First-principles data

TaNbMn in Imma, No. 74 by PBEsol -> total magnetic moment per atom 0.2 μB/atom
Ca2In2I3Cl3 in Cm, No. 8 by r2SCAN (remark: doubtful) -> directionally averaged hole effective mass (harmonic mean) 0.990 m0
ordered W0.25Mo0.75Te2 in Imm2, No. 44 by GW (G0W0@r²SCAN) -> calculated bandgap energy 1.1 eV
Ta4Cr in I4/m, No. 87 by r2SCAN (remark: without LO-TO splitting) -> highest-frequency Γ mode without LO–TO splitting 226 cm⁻¹
Mg3ZnO4 in P-6m2, +2% uniaxial strain along [11-20] by vdW-DF-cx -> strain-induced change in total energy 0.885 meV atom⁻¹, σ (uniaxial, tension positive) 1.417 GPa
RhCu2In in P4/mmm, No. 123, uniaxial strain ∥ [001]: +1.2% by TM -> density of states N(E) averaged over approximately E_F ± 0.2 eV 0.244 states/eV per atom, Fermi-surface average of v_F 6.725 10⁵ m/s, strain-induced change in total energy 0.421 meV atom⁻¹, σ (uniaxial, tension positive) 1.639 GPa
LiO in P42/mnm by DD-RSH-CAM -> calculated bandgap energy 8.8 eV [measured: LiO (P63/mmc): optical gap 3.0 eV (powder, 295 K, UV/Vis diffuse reflectance)]
AuLiIn2O4 in P-6m2, No. 187, at a pressure of 4 GPa by r²SCAN+SOC (remark: doubtful: the gap is so narrow that the bands may be crossed or inverted) -> calculated E_g^dir 1.145 eV
CsHS in P21/m, No. 11 by HSE06 -> calculated E_g^dir 4.239 eV
Na2LiS3 in Cm by PBEsol -> lowest zone-center optical phonon frequency (negative if imaginary) 63.19 cm⁻¹, relative permittivity ε_r (electronic contribution, averaged over directions) 4.456, direction-averaged n(0) 2.111
Sr2Mg2Zn2Si3Ge in C2, No. 5 by PBEsol -> formation energy -0.4 eV atom⁻¹
TiZr2Al in I4/mmm, on the lattice of ScZr2Al by PBEsol -> in-plane ρλ product 10.30 10⁻¹⁶ Ω m², (ρλ)_c 23.73 10⁻¹⁶ Ω m²
MgCd3SeTe3 in P3m1, No. 156 by r2SCAN -> a 4.547 Å, length of lattice vector c 14.85 Å, calculated density 5.139 g cm⁻³, avg. NN distance r_NN 2.757 Å
Sc3CuNi2 in P4/mmm, No. 123 by r2SCAN -> average volume per atom 16 A^3/atom
NiAl7 in Fm-3m, No. 225, with the lattice vectors of TiAl7 by vdW-DF-C09 (remark: doubtful: the k-mesh, or the interpolation on it, may be too coarse) -> density of states N(E) averaged over approximately E_F ± 0.2 eV 0.491 states/eV per atom
Cd2Ge2BiAs3 in C2, No. 5 by r2SCAN -> average volume per atom 27 A^3/atom
AgCd2AlS4 in I-42m, No. 121 by PET-OMat-S+D3(BJ) (machine-learned potential) -> formation energy -0.8 eV atom⁻¹
GeBiF5 in C2/c, No. 15, with the lattice vectors of SnBiF5 by LC-ωPBE -> calculated bandgap energy 9.0 eV
WTiRh6 in P-6m2, No. 187 by PBEsol -> electron-phonon resistivity at 300 K 13 μΩ cm
InCl2Br in C2/m, +1.5% shear strain between [010] and [001] by LDA -> calculated bandgap energy 2.9 eV
Ca10CuAg in I4/mmm, No. 139 by HISS -> calculated bandgap energy 0.0 eV
YLu3C2F4 in Cm, No. 8 by PBEsol -> θ_D from the mean sound velocity 223.1 K
MoRu2 in Cmcm, No. 63 by MACE-MPA-0 (machine-learned potential) -> formation energy 0.0 eV atom⁻¹
r-BN by rev-vdW-DF2 (remark: without LO-TO splitting) -> highest-frequency Γ mode without LO–TO splitting 1347 cm⁻¹ [measured: highest zone-centre phonon 1366 cm⁻¹ (rhombohedral, ABC stacking, powder, Raman spectroscopy)]
LaS2 in P21/c, No. 14, with the lattice vectors of LaSe2 by r²SCANh -> calculated bandgap energy 1.7 eV
CaLaNiCu in Amm2, No. 38 by r2SCAN -> calculated bandgap energy 0.0 eV
MnAgZnIn in P4mm, No. 99, uniaxial strain ∥ [110]: -0.75% by PBEsol (remark: doubtful: it relaxed to a cell whose proportions differ from the given one's by over 8%) -> total magnetic moment per atom 0.7 μB/atom
Li2TlAsI6 in R-3 by PBEsol -> calculated E_g^dir 1.892 eV
Cu2Sb-type MnAlGe, at a pressure of 20 GPa by PBEsol -> density of states N(E) averaged over approximately E_F ± 0.2 eV 0.518 states/eV per atom, spin polarization near the Fermi level -55.56 %, maximum atom-resolved spin moment 1.672 Bohr magnetons [measured: MnAlGe (Cu2Sb type, P4/nmm) at ambient pressure: ordered moment 1.7 μB (for Mn, M(I) site)]
CrTiSiC3 in P3m1, No. 156, with the lattice vectors of WTiSiC3 by r2SCAN (remark: without LO-TO splitting) -> highest-frequency Γ mode without LO–TO splitting 716 cm⁻¹
Na4Br3F in Pm-3m, No. 221 by SCAN+rVV10 -> calculated bandgap energy 5.1 eV
In3GaP3Bi in Pmm2, No. 25 by PET-OMAD-S (machine-learned potential) (remark: without LO-TO splitting) -> highest-frequency Γ mode without LO–TO splitting 329 cm⁻¹